Simulation summary

Q: What does DFT (r2SCAN) give for BaTeO3 (P41)?
A: The heat of formation is -2.06 eV per atom.

Task: estimate the r2SCAN+rVV10 result for ZnB2S4 (No. 82).
Answer: heat of formation -0.62 eV per atom

Q: What does DFT (r2SCAN) give for GaAgGe2P4 (No. 121)?
A: The heat of formation is -0.12 eV per atom.

Q: What does r2SCAN+rVV10 give for ThBa10Te24 (No. 89)?
A: The heat of formation is -1.34 eV per atom.

Task: estimate the DFT (r2SCAN) result for ZrAl4CN4 (No. 160).
Answer: heat of formation -1.37 eV per atom

Q: What does DFT (r2SCAN) give for WHfRbCsB2O9 (No. 9)?
A: The heat of formation is -2.72 eV per atom.

Task: estimate the r2SCAN+rVV10 result for InGe3Te (R-3m).
Answer: heat of formation -0.14 eV per atom

Task: estimate the r2SCAN+rVV10 result for MoTe2 (No. 11).
Answer: heat of formation -0.29 eV per atom
In the lab, it shows a formation enthalpy of -84 kJ/mol, or -0.2902 eV/atom (powder, 298.15 K, quoted from O'Hare and Hope).

Q: What does r2SCAN+rVV10 give for SrZn(CN2)2 (Pnma)?
A: The heat of formation is -0.55 eV per atom.

Q: What does DFT (r2SCAN) give for AgO (No. 180)?
A: The heat of formation is -0.13 eV per atom.
In the lab, AgO (P21/c) shows a formation enthalpy of -0.064 eV/atom (298 K).

Q: What does hybrid DFT (HSE06) give for TaLuLiN3 (No. 5)?
A: The heat of formation is -1.35 eV per atom.

Task: estimate the DFT (PBEsol) result for Mo2NbY5O16 (No. 13).
Answer: heat of formation -3.06 eV per atom

Task: estimate the DFT (r2SCAN) result for Pd6MgCa2 (No. 225).
Answer: heat of formation -0.50 eV per atom

Task: estimate the r2SCAN+rVV10 result for GeSb4Se4 (No. 164).
Answer: heat of formation -0.18 eV per atom

Q: What does DFT (r2SCAN) give for Sc2LiO3 (No. 139)?
A: The heat of formation is -3.18 eV per atom.

Task: estimate the DFT (r2SCAN) result for Ti3Sc2O9 (No. 36).
Answer: heat of formation -3.50 eV per atom

Task: estimate the DFT (r2SCAN) result for Ga2MoTa8Hf (No. 66).
Answer: heat of formation -0.07 eV per atom

Q: What does DFT (r2SCAN) give for Ruddlesden-Popper TiSr2O4?
A: The heat of formation is -3.35 eV per atom.
In experiments on TiSr2O4 (I4/mmm), the formation enthalpy is -2288 kJ/mol (298 K, Kubaschewski's thermochemical tables).

Q: What does r2SCAN+rVV10 give for La2K3AsS2 (No. 166)?
A: The heat of formation is -1.55 eV per atom.

Task: estimate the r2SCAN+rVV10 result for InGeS (No. 164).
Answer: heat of formation -0.46 eV per atom

Q: What does r2SCAN+rVV10 give for Al4InAs5 (No. 119)?
A: The heat of formation is -0.55 eV per atom.

Q: What does r2SCAN+rVV10 give for Mo2CuLiN4 (No. 160)?
A: The heat of formation is -0.44 eV per atom.

Q: What does DFT (r2SCAN) give for Nb2Mo2C3 (Cmmm)?
A: The heat of formation is -0.36 eV per atom.

Task: estimate the hybrid DFT (HSE06) result for ScAgTe2 (No. 156).
Answer: heat of formation -0.95 eV per atom

Task: estimate the DFT (r2SCAN) result for Sc4Zr2Si6O19N2 (C2/m).
Answer: heat of formation -3.20 eV per atom

Task: estimate the r2SCANh result for TiZn2O4 (No. 74).
Answer: heat of formation -2.38 eV per atom
In experiments on TiZn2O4 (Fd-3m), the formation enthalpy is -393.1 kcal/mol (298 K).

Task: estimate the DFT (r2SCAN) result for ScAsS (No. 12).
Answer: heat of formation -1.36 eV per atom

Task: estimate the DFT (r2SCAN) result for Be2Ti6BC6 (No. 166) (non-spin-polarized).
Answer: heat of formation -0.77 eV per atom

Task: estimate the DFT (r2SCAN) result for Al5Zn2Cu5 (No. 166).
Answer: heat of formation -0.17 eV per atom

Task: estimate the HSE06+D3 result for GaS (No. 12).
Answer: heat of formation -0.73 eV per atom
Experimentally, GaS (P63/mmc) has a formation enthalpy of -210 kJ/mol, or -1.088 eV/atom (298 K).

Q: What does DFT (r2SCAN) give for NdZn2Ga2 (I4/mmm)?
A: The heat of formation is -0.57 eV per atom.

Q: What does DFT (r2SCAN) give for ZnMgC (No. 216)?
A: The heat of formation is 0.29 eV per atom.